Relaxed structures from a DFT study of Nb on Al's site in LaAlO3 (R-3c)

They can include metastable forms and reference structures, such as a clean host or a free molecule. Learned potentials proposed many of the starting structures, and made any amorphous part.

A periodic cell (Al39La40NbO120, charge +2), relaxed in r2SCAN:
200
Lattice="-2.6844 -4.6495 13.1107 8.0532 7.7492 8.7405 -13.4219 1.5498 4.3702" pbc="T T T"
Nb 0 0 0
O -2.858 -0.01 3.293
O -1.261 2.171 3.263
O 1.42 2.473 3.287
La -0.002 -0.001 3.402
Al -2.69 1.548 4.374
Al -8.048 1.555 4.37
O -9.488 0.911 5.45
O -6.795 0.643 5.469
O -1.419 0.635 5.465
O -4.109 0.922 5.467
O 1.257 0.908 5.462
O -7.915 3.105 5.468
La -5.369 3.103 5.467
O -2.523 3.101 5.453
La -0.007 3.107 5.478
O 2.842 3.096 5.463
Al 2.666 4.635 6.548
Al -5.368 0.004 6.556
Al -0.001 0.001 6.579
Al -2.684 4.65 6.556
O -3.94 -0.637 7.639
O -10.908 1.552 7.638
La -2.688 1.554 7.644
O -9.319 3.743 7.64
O -3.95 3.736 7.638
O 1.411 3.739 7.641
O 4.093 3.995 7.646
La 5.258 6.148 7.608
O -6.627 -0.912 7.651
O -1.261 -0.916 7.656
O -9.302 -0.631 7.653
La -8.037 1.548 7.656
O -5.528 1.548 7.653
O -0.159 1.547 7.654
O -6.633 4.009 7.652
O -1.268 4.008 7.651
Al -8.053 -1.55 8.74
Al -2.686 -1.546 8.739
Al -10.739 3.103 8.743
Al -5.365 3.099 8.737
Al 0 3.1 8.74
O -1.431 -2.469 9.847
O -4.116 -2.178 9.823
O -13.267 0.007 9.831
La -10.728 -0.003 9.844
O -7.894 -0.001 9.836
La -5.377 0.009 9.822
O -2.529 0.001 9.841
La 0.011 0.018 9.829
O -9.472 2.189 9.826
O -4.099 2.193 9.825
O 1.272 2.196 9.828
O -6.786 2.459 9.838
O -1.414 2.46 9.836
La -8.057 4.636 9.826
O -5.196 4.644 9.823
La -2.675 4.64 9.818
O 0.156 4.647 9.831
La 2.673 4.635 9.838
O -1.419 6.843 9.841
O 3.936 6.832 9.84
O 1.26 7.104 9.821
O 6.577 7.135 9.863
Al -5.399 -3.077 10.9
Al -8.056 1.549 10.929
Al 2.684 1.55 10.926
Al -2.684 1.574 10.917
Al -5.372 6.162 10.899
Al 0.019 6.189 10.915
Al 5.333 6.182 10.951
O -3.958 -3.68 11.99
O -10.891 -1.554 12.022
O -0.169 -1.563 12.035
La -13.409 -1.545 12.004
La -8.066 -1.54 12.011
O -5.536 -1.541 12.01
La -2.672 -1.426 11.979
O -9.321 0.636 12.013
O 1.409 0.635 12.007
O -3.958 0.661 12.014
O -12 0.91 12.017
O -6.639 0.913 12.028
O -1.28 0.9 12.02
La -10.735 3.1 12.022
O -8.219 3.093 12.024
La -5.372 3.084 12.011
O -2.84 3.112 12.01
La 0 3.1 12.021
O 2.522 3.092 12.024
O -6.637 5.27 12.004
O -1.269 5.31 12.015
O 4.104 5.268 12.021
O -3.957 5.574 12.032
O 1.423 5.55 12.014
O -5.574 7.709 11.995
La -2.585 7.679 11.976
O -0.135 7.747 12.014
La 2.672 7.746 12.029
Al -10.736 0.006 13.11
Al -5.375 0.003 13.111
Al 0.001 0.009 13.113
Al -8.055 4.641 13.108
Al -2.678 4.647 13.11
Al 2.683 4.644 13.111
La -10.724 -3.096 14.192
O -7.919 -3.097 14.208
O -2.479 -3.059 14.226
La -5.471 -3.029 14.245
O -9.476 -0.901 14.208
O -4.097 -0.925 14.189
O -6.784 -0.66 14.207
O -12.157 -0.618 14.2
O -1.417 -0.62 14.217
La -8.053 1.549 14.202
O -5.214 1.538 14.211
La 2.683 1.549 14.201
O -10.575 1.558 14.197
La -2.685 1.567 14.214
O 0.165 1.557 14.197
O -1.414 3.736 14.194
O 3.947 3.74 14.204
O -6.773 3.75 14.202
O -9.462 4.015 14.215
O -4.096 3.989 14.208
O 1.268 4.014 14.209
La -5.381 6.077 14.241
O -7.884 6.213 14.187
O -2.517 6.191 14.211
La 0.013 6.189 14.211
O 2.838 6.204 14.198
La 5.357 6.193 14.214
O -4.095 8.33 14.231
Al -13.386 -1.533 15.27
Al -8.072 -1.539 15.306
Al -2.681 -1.512 15.322
Al -5.369 3.076 15.304
Al 0.003 3.1 15.293
Al -2.654 7.727 15.321
O -14.63 -2.485 16.358
O -9.313 -2.455 16.4
O -11.989 -2.182 16.381
O -6.634 -2.193 16.381
La -10.726 0.015 16.383
O -8.209 0.002 16.391
La -5.379 0.01 16.404
O -2.858 0.006 16.399
La 0.002 0.012 16.395
O -6.639 2.19 16.386
O -1.268 2.19 16.383
O -9.325 2.454 16.393
O -3.954 2.457 16.397
O 1.419 2.461 16.396
La -8.063 4.632 16.392
O -5.523 4.649 16.38
La -2.676 4.641 16.4
O 5.214 4.643 16.389
O -0.159 4.651 16.385
La 2.675 4.653 16.377
O -3.936 6.828 16.398
O -6.622 7.119 16.374
Al -8.053 1.55 17.482
Al 2.686 1.547 17.478
Al -2.689 1.551 17.485
Al -5.367 6.196 17.482
La -13.31 -1.5 18.615
O -6.784 0.642 18.571
O -1.42 0.64 18.57
O -12.146 0.654 18.575
O -9.464 0.911 18.581
O -4.103 0.914 18.584
O 1.266 0.907 18.581
O -7.894 3.102 18.567
La -5.365 3.096 18.578
O -2.525 3.102 18.568
La -0.017 3.101 18.565
O 2.855 3.097 18.584
O -4.112 5.287 18.581
O 1.25 5.281 18.568
O -6.792 5.565 18.564
O -1.426 5.562 18.57
Al -8.052 4.649 19.642
Al -10.719 0.014 19.673
Al -2.685 4.646 19.665
La -8.047 1.543 20.746
O -5.531 1.548 20.768
La -2.682 1.547 20.756
O -0.137 1.544 20.753
O -10.896 1.553 20.759
O -9.31 3.742 20.759
O -3.943 3.728 20.754
O 1.436 3.738 20.771
O -6.634 4.014 20.756
O -1.257 4.006 20.752
Al -5.363 3.102 21.847
Al -0.005 3.095 21.852
La -8.051 4.651 22.819
O -9.474 2.176 22.934
O -5.195 4.66 22.928
O -6.792 2.479 22.958

A periodic cell (Al39La40NbO120, atomic moments summing to 1.6 μB), relaxed in r2SCAN:
200
Lattice="-2.6844 -4.6495 13.1107 8.0532 7.7492 8.7405 -13.4219 1.5498 4.3702" pbc="T T T"
Nb 0 0 0
La -5.375 0.003 3.284
O -2.887 -0.016 3.324
La -0.015 -0.003 3.281
O -1.275 2.182 3.266
O 1.419 2.504 3.315
Al -8.046 1.553 4.369
Al -2.692 1.552 4.373
O -9.474 0.908 5.449
La -2.68 -1.55 5.466
O -6.79 0.638 5.469
O -1.42 0.642 5.46
O -4.113 0.945 5.479
O 1.261 0.909 5.46
O -7.894 3.099 5.472
La -5.372 3.106 5.466
O -2.516 3.108 5.454
La -0.001 3.097 5.463
O 2.857 3.089 5.48
Al -5.364 0.007 6.556
Al -0.001 0 6.554
Al -2.684 4.65 6.556
Al 2.683 4.644 6.554
O -1.262 -0.909 7.646
O -3.931 -0.62 7.63
O -0.158 1.55 7.646
O -10.924 1.556 7.621
La -8.052 1.56 7.646
La -2.683 1.555 7.641
O -9.323 3.739 7.641
O -3.952 3.729 7.63
O 1.416 3.74 7.643
O -6.618 -0.921 7.652
O -9.292 -0.61 7.663
O -5.542 1.552 7.656
O -6.637 4.021 7.656
O -1.268 4.009 7.653
O 4.098 4.017 7.66
La 5.344 6.184 7.652
Al -8.053 -1.55 8.74
Al -2.688 -1.542 8.737
Al -10.745 3.102 8.736
Al -5.368 3.101 8.736
Al 0.002 3.099 8.738
O -1.427 -2.453 9.834
O -4.141 -2.148 9.796
O -13.266 0.001 9.828
La -10.747 -0.001 9.83
O -7.877 -0.007 9.847
La -5.378 0.018 9.825
O -2.524 0.01 9.834
La -0.001 0.011 9.829
O -9.477 2.171 9.812
O -4.097 2.193 9.821
O 1.269 2.191 9.827
O -6.789 2.471 9.844
O -1.412 2.461 9.833
La -8.062 4.643 9.833
O -5.18 4.64 9.816
La -2.671 4.641 9.826
O 0.163 4.646 9.829
La 2.681 4.639 9.833
O -1.421 6.829 9.838
O 1.247 7.112 9.819
O 3.899 6.816 9.857
O 6.512 7.135 9.909
Al -5.402 -3.057 10.907
Al 2.684 1.55 10.926
Al -8.063 1.552 10.927
Al -2.681 1.566 10.918
Al -5.368 6.144 10.9
Al 0.014 6.191 10.918
Al 5.329 6.184 10.954
O -4.012 -3.53 12.009
O -10.908 -1.559 12.027
La -8.078 -1.543 12.011
O -5.601 -1.483 11.982
La -2.686 -1.459 12.011
O -0.168 -1.547 12.03
O -9.328 0.627 12.009
O 1.417 0.634 12.004
O -3.964 0.667 12.01
O -12.003 0.912 12.013
O -1.266 0.914 12.02
O -6.654 0.954 12.044
La -10.747 3.098 12.015
O -8.261 3.09 12.022
La -5.361 3.084 12.013
O -2.83 3.096 12.01
La 0.008 3.095 12.021
O 2.52 3.092 12.027
O -6.642 5.211 11.983
O -1.251 5.288 12.014
O 4.11 5.254 12.022
O -3.929 5.527 12.023
O 1.431 5.556 12.011
O -5.578 7.59 11.993
La -2.628 7.681 12.011
O -0.142 7.746 12.014
Al -10.743 0.004 13.108
Al -5.393 0.023 13.109
Al 0.007 0.013 13.116
Al -8.061 4.637 13.106
Al -2.66 4.626 13.113
Al 2.69 4.646 13.114
O -7.911 -3.096 14.208
La -5.425 -3.03 14.21
O -2.476 -2.941 14.228
O -9.484 -0.907 14.21
O -4.124 -0.877 14.198
O -12.163 -0.604 14.2
O -6.802 -0.638 14.208
O -1.411 -0.561 14.238
O -10.574 1.557 14.195
La -8.061 1.554 14.201
O -5.224 1.554 14.211
La -2.693 1.564 14.208
O 0.208 1.56 14.2
La 2.694 1.552 14.206
O -6.787 3.736 14.201
O -1.399 3.696 14.178
O 3.951 3.737 14.209
O -9.47 4.015 14.218
O -4.09 3.983 14.211
O 1.275 4.023 14.213
La -5.367 6.11 14.209
O -2.452 6.133 14.239
O -7.885 6.197 14.191
La 0.025 6.193 14.21
O 2.855 6.209 14.194
O -4.041 8.18 14.212
Al -13.381 -1.534 15.267
Al -8.067 -1.542 15.304
Al -2.685 -1.494 15.32
Al -5.373 3.084 15.304
Al 0.01 3.098 15.295
Al -2.651 7.707 15.314
O -14.565 -2.486 16.312
O -9.3 -2.463 16.403
O -11.952 -2.166 16.365
O -6.632 -2.179 16.384
La -10.732 0.01 16.39
O -8.215 0.004 16.392
La -5.381 0.008 16.396
O -2.874 0.01 16.406
La 0.008 0.006 16.389
O -6.641 2.189 16.389
O -1.264 2.179 16.377
O -9.322 2.459 16.395
O -3.956 2.456 16.401
O 1.424 2.479 16.41
La -8.052 4.639 16.392
O -5.529 4.64 16.388
La -2.675 4.633 16.397
O 5.213 4.649 16.394
O -0.176 4.657 16.374
La 2.694 4.651 16.39
O -3.912 6.798 16.426
O -6.626 7.104 16.388
Al -2.685 1.548 17.486
Al 2.692 1.548 17.485
Al -8.055 1.55 17.484
Al -5.365 6.192 17.484
La -13.398 -1.535 18.569
O -12.151 0.633 18.562
O -6.785 0.641 18.569
O -1.416 0.63 18.565
O -9.469 0.911 18.579
O -4.101 0.921 18.591
O 1.27 0.91 18.581
O -7.895 3.1 18.575
La -5.368 3.094 18.582
O -2.511 3.098 18.565
La -0.001 3.091 18.575
O 2.87 3.094 18.6
O -4.122 5.27 18.591
O 1.239 5.26 18.558
O -6.791 5.559 18.575
O -1.435 5.571 18.569
Al -10.737 0.005 19.667
Al -8.052 4.65 19.668
Al -2.688 4.643 19.666
O -10.911 1.561 20.741
O -3.939 3.705 20.742
O -5.537 1.541 20.767
La -2.682 1.545 20.756
La -8.052 1.554 20.758
O -0.16 1.551 20.75
O -9.314 3.74 20.762
O 1.421 3.742 20.772
O -6.633 4.008 20.761
O -1.263 4.012 20.753
La -5.372 6.198 20.755
Al -5.361 3.098 21.848
Al -0.007 3.096 21.852
O -9.473 2.145 22.907
La -2.676 4.646 22.938
La -8.038 4.653 22.94
O -5.166 4.666 22.898
O -6.778 2.468 22.955

A periodic cell (Al39La40NbO120, charge -1, atomic moments summing to 2.4 μB), relaxed in r2SCAN:
200
Lattice="-2.6844 -4.6495 13.1107 8.0532 7.7492 8.7405 -13.4219 1.5498 4.3702" pbc="T T T"
Nb 0 0 0
La -5.375 0.005 3.283
O -2.904 -0.026 3.347
La -0.003 0 3.253
O -1.272 2.182 3.279
O 1.427 2.529 3.349
Al -8.036 1.555 4.37
Al -2.692 1.551 4.375
La -2.676 -1.547 5.467
O -6.785 0.637 5.471
O -1.423 0.644 5.47
O -9.457 0.914 5.457
O 1.263 0.911 5.468
O -4.117 0.957 5.486
O -7.88 3.101 5.475
La -5.366 3.107 5.467
O -2.518 3.11 5.458
La -0.002 3.093 5.463
O 2.865 3.083 5.497
Al -5.363 0.008 6.557
Al -0.001 -0.001 6.553
Al -2.684 4.65 6.556
Al 2.682 4.643 6.556
O -1.259 -0.907 7.65
O -3.924 -0.611 7.624
O -10.902 1.562 7.645
La -8.051 1.565 7.65
La -2.684 1.556 7.643
O -0.159 1.551 7.649
O -9.317 3.746 7.649
O -3.952 3.729 7.632
O 1.411 3.738 7.645
O -6.612 -0.924 7.654
O -9.28 -0.606 7.665
O -5.546 1.554 7.659
O -6.635 4.028 7.662
O -1.271 4.009 7.656
O 4.092 4.016 7.666
La 5.346 6.191 7.658
Al -8.053 -1.55 8.741
Al -2.689 -1.542 8.734
Al -10.74 3.105 8.746
Al -5.366 3.102 8.739
Al -0.002 3.099 8.74
O -1.429 -2.453 9.828
O -4.158 -2.146 9.767
O -13.268 -0.003 9.837
La -10.75 0.001 9.836
O -7.873 -0.007 9.85
La -5.371 0.015 9.831
O -2.524 0.005 9.835
La -0.008 0.008 9.833
O -9.473 2.173 9.824
O -4.099 2.186 9.822
O 1.265 2.19 9.828
O -6.79 2.474 9.848
O -1.416 2.46 9.835
La -8.064 4.642 9.837
O -5.17 4.634 9.823
La -2.672 4.65 9.835
O 0.156 4.646 9.832
La 2.675 4.637 9.832
O -1.428 6.828 9.839
O 1.231 7.115 9.813
O 3.867 6.805 9.868
O 6.448 7.131 9.926
Al -5.415 -3.063 10.89
Al -8.06 1.55 10.931
Al 2.684 1.55 10.926
Al -2.684 1.555 10.923
Al -5.377 6.145 10.889
Al 0.001 6.198 10.923
Al 5.316 6.177 10.962
O -4.03 -3.557 11.941
O -5.64 7.599 11.929
O -10.911 -1.561 12.029
La -8.073 -1.55 12.016
O -5.603 -1.489 11.972
La -2.683 -1.526 12.026
O -0.159 -1.535 12.022
O -9.323 0.621 12.013
O 1.422 0.637 12.004
O -3.956 0.654 12.015
O -11.999 0.916 12.014
O -1.261 0.924 12.021
O -6.647 0.956 12.045
La -10.747 3.098 12.019
O -8.264 3.085 12.029
La -5.364 3.091 12.022
O -2.841 3.102 12.007
La 0.004 3.098 12.023
O 2.516 3.093 12.025
O -6.652 5.204 11.976
O 4.109 5.245 12.026
O -1.252 5.282 12.017
O -3.939 5.552 12.032
O 1.431 5.56 12.009
La -2.665 7.737 12.03
O -0.142 7.748 12.018
Al -10.741 0.003 13.109
Al -5.385 0.012 13.107
Al 0.01 0.014 13.113
Al -8.063 4.636 13.108
Al -2.668 4.638 13.115
Al 2.688 4.646 13.113
O -7.911 -3.099 14.204
La -5.389 -3.086 14.19
O -9.484 -0.91 14.213
O -4.114 -0.902 14.19
O -12.162 -0.596 14.195
O -6.801 -0.632 14.204
O -1.401 -0.554 14.246
O -5.211 1.547 14.214
O -10.569 1.556 14.197
La -8.057 1.552 14.199
La -2.688 1.558 14.2
O 0.212 1.565 14.193
La 2.694 1.551 14.202
O -6.792 3.725 14.2
O -1.406 3.694 14.177
O 3.946 3.733 14.208
O -9.475 4.012 14.218
O -4.097 3.995 14.206
O 1.27 4.029 14.209
O -2.45 6.138 14.249
O -7.895 6.185 14.2
La -5.371 6.175 14.196
La 0.02 6.2 14.205
O 2.858 6.211 14.192
O -2.414 -2.949 14.293
O -4.023 8.206 14.28
Al -13.37 -1.527 15.259
Al -8.055 -1.549 15.299
Al -2.676 -1.495 15.333
Al -5.369 3.094 15.299
Al 0.006 3.099 15.291
Al -2.638 7.712 15.332
O -14.502 -2.481 16.295
O -9.285 -2.465 16.408
O -11.921 -2.156 16.354
O -6.625 -2.179 16.383
La -10.729 0.012 16.39
O -8.21 0.003 16.39
La -5.381 0 16.387
O -2.883 0.015 16.399
La 0.011 0.008 16.386
O -6.637 2.189 16.387
O -1.263 2.175 16.375
O -9.319 2.459 16.393
O -3.954 2.464 16.399
O 1.419 2.476 16.397
La -8.044 4.641 16.389
O -5.529 4.644 16.387
La -2.682 4.634 16.39
La 2.695 4.648 16.385
O -0.18 4.656 16.372
O 5.214 4.653 16.384
O -6.624 7.103 16.394
O -3.895 6.795 16.454
Al -2.687 1.548 17.482
Al 2.687 1.545 17.476
Al -8.051 1.551 17.482
Al -5.364 6.191 17.487
La -13.401 -1.541 18.564
O -12.145 0.633 18.556
O -6.782 0.641 18.566
O -1.418 0.622 18.559
O -9.464 0.911 18.577
O -4.101 0.921 18.59
O 1.264 0.903 18.573
O -7.894 3.099 18.573
La -5.369 3.093 18.578
O -2.507 3.096 18.562
La -0.002 3.084 18.572
O 2.848 3.088 18.576
O -4.129 5.261 18.598
O 1.227 5.255 18.556
O -6.794 5.557 18.572
O -1.441 5.573 18.567
Al -10.735 0.007 19.666
Al -2.69 4.642 19.664
Al -8.052 4.65 19.668
O -0.173 1.549 20.747
O -10.918 1.566 20.726
O -3.936 3.693 20.736
O -5.535 1.54 20.764
La -2.687 1.543 20.755
La -8.051 1.559 20.759
O -9.316 3.739 20.754
O 1.404 3.736 20.764
O -6.63 4.006 20.751
O -1.268 4.013 20.75
La -5.378 6.196 20.755
Al -5.362 3.099 21.847
Al -0.017 3.094 21.851
O -9.48 2.12 22.873
O -6.782 2.468 22.942
La -2.678 4.645 22.939
O -5.149 4.676 22.874
La -8.051 4.651 22.968

A periodic cell (Al39La40NbO120, charge +1, atomic moments summing to 0.8 μB), relaxed in r2SCAN:
200
Lattice="-2.6844 -4.6495 13.1107 8.0532 7.7492 8.7405 -13.4219 1.5498 4.3702" pbc="T T T"
Nb 0 0 0
La -5.382 -0.002 3.289
O -2.873 -0.014 3.3
La -0.002 -0.001 3.317
O -1.26 2.169 3.255
O 1.427 2.488 3.29
Al -2.687 1.547 4.368
Al -8.036 1.556 4.37
O -2.518 3.104 5.449
La -2.688 -1.552 5.467
O -6.789 0.642 5.471
O -1.42 0.635 5.457
O -9.468 0.912 5.451
O -4.107 0.929 5.472
O 1.258 0.908 5.452
O -7.9 3.106 5.471
La -5.366 3.103 5.467
La -0.005 3.097 5.464
O 2.845 3.093 5.466
Al 2.666 4.637 6.548
Al -5.364 0.004 6.557
Al -0.002 -0.001 6.558
Al -2.684 4.65 6.555
O -1.261 -0.916 7.649
O -3.937 -0.633 7.637
O -0.16 1.547 7.647
O -10.908 1.553 7.63
La -2.684 1.552 7.641
O -9.315 3.742 7.642
O -3.948 3.728 7.633
O 1.409 3.736 7.638
O -1.269 4.008 7.648
O 4.089 3.998 7.648
La 5.268 6.159 7.629
O -6.623 -0.918 7.651
O -9.298 -0.623 7.657
O -5.532 1.549 7.655
La -8.041 1.551 7.654
O -6.63 4.015 7.655
Al -8.053 -1.549 8.741
Al -2.686 -1.546 8.741
Al -10.741 3.102 8.737
Al -5.364 3.1 8.738
Al -0.002 3.099 8.735
O -1.429 -2.464 9.849
O -4.126 -2.166 9.819
O -13.267 0.006 9.821
La -10.741 -0.001 9.835
O -7.885 -0.002 9.839
La -5.376 0.01 9.824
O -2.525 0.006 9.835
La 0.006 0.015 9.826
O -9.475 2.182 9.821
O -4.1 2.191 9.824
O 1.268 2.195 9.827
O -6.788 2.466 9.842
O -1.416 2.462 9.831
La -8.06 4.638 9.829
O -5.186 4.645 9.821
La -2.675 4.642 9.822
O 0.156 4.647 9.828
La 2.669 4.631 9.836
O -1.424 6.838 9.84
O 1.244 7.111 9.816
O 6.508 7.123 9.848
O 3.896 6.817 9.853
Al -5.404 -3.07 10.909
Al -8.06 1.549 10.928
Al 2.685 1.55 10.926
Al -2.682 1.57 10.916
Al -5.377 6.156 10.908
Al 0.014 6.191 10.915
Al 5.326 6.182 10.944
O -4.004 -3.624 12.013
O -10.9 -1.557 12.026
La -13.42 -1.547 12.013
La -8.075 -1.54 12.008
O -5.572 -1.515 11.997
O -0.159 -1.547 12.034
La -2.669 -1.443 11.998
O -9.325 0.629 12.01
O 1.416 0.638 12.005
O -3.958 0.658 12.011
O -12.001 0.912 12.008
O -6.645 0.931 12.034
O -1.273 0.909 12.018
La -10.745 3.098 12.017
O -8.241 3.086 12.026
La -5.367 3.081 12.011
O -2.838 3.106 12.011
La 0.003 3.099 12.019
O 2.522 3.092 12.027
O -6.644 5.227 11.992
O -1.261 5.299 12.013
O 4.108 5.26 12.024
O -3.948 5.558 12.033
O 1.427 5.551 12.01
O -5.602 7.64 12.019
La -2.597 7.686 11.999
O -0.134 7.746 12.015
Al -10.741 0.006 13.107
Al -5.382 0.01 13.11
Al 0.009 0.017 13.114
Al -8.062 4.633 13.108
Al -2.671 4.64 13.111
Al 2.687 4.644 13.114
La -10.726 -3.096 14.195
O -7.92 -3.096 14.206
La -5.457 -3.037 14.222
O -2.45 -2.991 14.202
O -9.48 -0.901 14.211
O -4.106 -0.909 14.188
O -12.161 -0.61 14.197
O -6.793 -0.649 14.208
O -1.409 -0.578 14.229
O -5.215 1.544 14.211
O -10.575 1.558 14.194
La -8.057 1.551 14.202
La -2.687 1.569 14.211
O 0.188 1.565 14.195
La 2.691 1.551 14.206
O -6.78 3.741 14.203
O -1.408 3.719 14.187
O 3.947 3.738 14.213
O -9.469 4.011 14.216
O -4.095 3.991 14.21
O 1.271 4.022 14.211
La -5.384 6.092 14.223
O -7.894 6.197 14.188
O -2.481 6.165 14.224
La 0.021 6.191 14.212
O 2.847 6.206 14.195
O -4.049 8.273 14.208
Al -13.379 -1.532 15.277
Al -8.068 -1.54 15.306
Al -2.676 -1.506 15.313
Al -5.37 3.079 15.305
Al 0.006 3.101 15.293
Al -2.649 7.72 15.312
O -14.561 -2.474 16.373
O -9.297 -2.46 16.405
O -11.949 -2.167 16.368
O -6.629 -2.188 16.38
La -10.722 0.019 16.385
O -8.209 0.003 16.393
La -5.378 0.007 16.399
O -2.867 0.004 16.401
La 0.006 0.014 16.393
O -6.637 2.188 16.39
O -1.266 2.184 16.38
O -9.321 2.455 16.394
O -3.953 2.458 16.397
O 1.422 2.469 16.4
La -8.059 4.634 16.397
O -5.527 4.644 16.386
La -2.676 4.639 16.398
O 5.214 4.644 16.4
O -0.168 4.653 16.381
La 2.687 4.651 16.386
O -3.927 6.817 16.403
O -6.624 7.114 16.371
Al -2.689 1.55 17.484
Al 2.687 1.548 17.484
Al -8.05 1.551 17.486
Al -5.368 6.196 17.48
La -13.321 -1.51 18.591
O -6.784 0.641 18.573
O -1.423 0.635 18.566
O -12.142 0.652 18.573
O -9.462 0.914 18.584
O -4.105 0.921 18.588
O 1.261 0.908 18.58
O -7.893 3.103 18.575
La -5.368 3.097 18.581
O -2.521 3.101 18.566
La -0.012 3.1 18.567
O 2.855 3.097 18.592
O -4.116 5.283 18.584
O 1.245 5.273 18.564
O -6.792 5.566 18.572
O -1.431 5.568 18.57
Al -10.719 0.013 19.674
Al -2.689 4.646 19.665
Al -8.052 4.651 19.663
O -3.946 3.72 20.749
O -5.535 1.545 20.773
La -2.688 1.547 20.755
O -0.153 1.544 20.751
O -10.899 1.557 20.755
La -8.048 1.552 20.759
O -9.311 3.742 20.768
O 1.415 3.738 20.77
O -6.634 4.014 20.765
O -1.265 4.009 20.751
Al -5.366 3.103 21.853
Al -0.017 3.094 21.852
O -9.48 2.162 22.931
La -8.052 4.652 22.904
O -5.18 4.665 22.921
O -6.793 2.481 22.966

A periodic cell (Al15La16NbO48, atomic moments summing to 1.7 μB), relaxed in r2SCAN with forces of up to 0.10 eV/Å left:
80
Lattice="-5.3688 3.0997 8.7405 -5.3688 -3.0997 -8.7405 0 -6.1993 8.7405" pbc="T T T"
La -5.393 -3.112 -5.442
Al -2.695 -1.558 -4.371
O -5.374 -4.591 -3.365
O -4.127 -2.219 -3.322
O -6.799 -2.318 -3.166
Al -5.364 -3.098 -2.196
O -3.94 -3.884 -1.219
La -5.397 -6.14 -1.125
O -6.625 -3.971 -1.064
La -8.009 -1.632 -1.107
La -2.694 -1.547 -1.087
O -5.363 -1.616 -1.014
Al -2.695 -4.657 -0.001
Al -5.379 -0.008 0
Nb -0.011 -0.008 -0.002
O -5.42 -7.491 0.938
O -8.086 -3.047 0.985
O -2.649 -3.015 0.967
O -6.858 -0.658 1.016
O -4.127 -5.228 1.1
La -5.37 -3.094 1.08
O -1.612 -0.588 1.102
O -6.832 -5.349 1.251
O -4.211 -0.81 1.262
O -9.489 -0.873 1.377
Al -5.385 -6.16 2.196
Al -8.033 -1.588 2.217
Al -2.729 -1.565 2.205
O -3.945 -7.026 3.12
O -6.579 -2.36 3.108
O -1.205 -2.303 3.112
O -6.639 -7.136 3.27
La -8.058 -4.654 3.287
La -2.694 -4.674 3.264
O -3.908 -2.518 3.316
La -5.39 0.01 3.276
O -5.389 -4.753 3.429
O -9.244 -2.504 3.386
O -8.004 -0.096 3.409
O -2.753 -0.098 3.421
Al -5.379 -3.107 4.37
Al -0.01 -3.107 4.369
Al -2.695 1.543 4.37
O -8.006 -6.114 5.317
O -2.755 -6.119 5.33
O -5.369 -1.461 5.31
O -6.851 -3.695 5.424
O -1.515 -3.71 5.352
La -5.371 -6.223 5.464
La -2.703 -1.556 5.451
La -8.065 -1.535 5.475
O -4.12 0.924 5.47
O -9.553 -3.911 5.626
O -4.179 -3.856 5.631
O -6.814 0.813 5.62
Al -8.029 -4.649 6.534
Al -2.724 -4.626 6.523
Al -5.373 -0.053 6.543
O -1.267 -5.338 7.361
O -6.547 -5.405 7.477
O -3.928 -0.865 7.487
O -9.145 -5.628 7.637
O -6.632 -0.987 7.638
O -3.899 -5.558 7.723
La -5.388 -3.12 7.658
O -8.11 -3.2 7.773
O -2.672 -3.166 7.754
O -5.341 1.276 7.803
Al -2.696 -1.556 8.739
La -8.062 -4.671 9.828
O -5.395 -4.598 9.753
La -2.75 -4.584 9.847
O -4.133 -2.244 9.803
La -5.358 -0.076 9.863
O -6.819 -2.33 9.957
Al -5.396 -3.115 10.934
O -3.959 -3.894 11.906
O -6.632 -3.992 12.061
O -5.386 -1.624 12.105
La -5.365 -3.104 14.185
